Calculated properties

We ran LMBJ on CaSnSSe (Pmm2) (remark: doubtful) and found that its direction-averaged hole mass mh (harmonic mean) is 0.135 m₀. We ran rev-vdW-DF2 on NbRuSi (P-6m2, #187) ((10-10) plane strained biaxially by +3%, remaining dimensions unchanged) (remark: without LO-TO splitting) and found that its highest Γ-point phonon frequency is 337 1/cm. We ran AM05 on ZrAg5Sb (P4/mmm) and found that its theoretical electronic band gap is 0.0 eV. We ran HSE06 on K2YCoO4 (Pm, #6) and found that its theoretical electronic band gap is 3.6 eV. When Nb2VN3 (Amm2) is calculated with r2SCAN, the D(E) averaged from about 0.2 eV below to about 0.2 eV above EF is 0.136 states/eV per atom. When TiWGe2Si2 (F222, #22) is calculated with r2SCAN, the crystal density is 8.206 g/cm^3, the nearest-neighbor distance averaged over all atoms is 2.530 Å, the unit cell dimension a is 4.787 Å, the lattice parameter b is 8.557 Å, the unit cell dimension c is 8.559 Å and the average of the 10 shortest interatomic distances from the W site is 2.723 Å. We ran MACE-MPA-0+D3(BJ) (machine-learned potential) on Bi2Se2IBr (Pm) (+2.4% uniaxial strain along [001]) and found that its lowest optical phonon frequency at Γ (imaginary shown as negative) is 37.14 1/cm. We ran r2SCAN on LaSc3O6 (R3, #146) (remark: doubtful) and found that its direction-averaged hole mass mh (harmonic mean) is 2.220 m₀. When Ag2Al2Se3Te (C2, #5) (-3% (001) biaxial strain) is calculated with r2SCAN, the lowest optical phonon frequency at Γ (imaginary shown as negative) is 18.44 1/cm, the average high-frequency dielectric constant is 6.578 and the polarization-averaged long-wavelength refractive index is 2.565. When TaNbP2 (Pmm2, #25) is calculated with r²SCAN+SOC, the E_form is -1.1 eV per atom. We ran r2SCAN on BaMg6Al2 (P4/mmm, #123) (remark: doubtful) and found that its D(E) averaged from about 0.2 eV below to about 0.2 eV above EF is 0.430 states/eV per atom. Experimentally, Mg2Si (Fm-3m) has a volume of 21.22 Å³/atom (diffraction). We ran r2SCAN on Mg2Si (Fm-3m) and found that its mean atomic volume is 21 Å³ per atom. We ran HSE06 on RbLaPbF6 (P3, #143) and found that its theoretical minimum direct band gap is 6.573 eV and its direction-averaged hole mass mh (harmonic mean) is 3.744 m₀. We ran HSE06 on V4As2CN (P-3m1, #164) and found that its mean atomic volume is 11 Å³ per atom. We ran WC on ScAlN2 (P-4m2, #115) (external pressure of 2 GPa) and found that its mean atomic volume is 12 Å³ per atom. We ran r2SCAN on Sn4Se3Te (R-3m, #166) (-0.75% (0001) biaxial strain) and found that its lowest optical phonon frequency at Γ (imaginary shown as negative) is -49.93 1/cm.